DFT results

| Compound | Symmetry | Functional | Remark | E$_{form}$ [eV per atom] | experimental value |
|---|---|---|---|---|---|
| ordered AlSb$_{0.5}$As$_{0.5}$ | Pmc2$_1$ | WC | doubtful: it includes the strain energy of another functional's geometry | -0.27 | - |
| GeCSn$_{14}$ | F$\bar{4}$3m | DFT-r2SCAN | - | 0.23 | - |
| KCO$_2$ | Pbam | MACE-MPA-0 (machine-learned potential) | - | -1.73 | formation enthalpy -1347 kJ/mol for K2C2O4 (powder, 298.15 K, solution calorimetry) |
| PdSe$_2$ | Pa$\bar{3}$ | optB86b-vdW | doubtful: it includes the strain energy of another functional's geometry | -0.26 | - |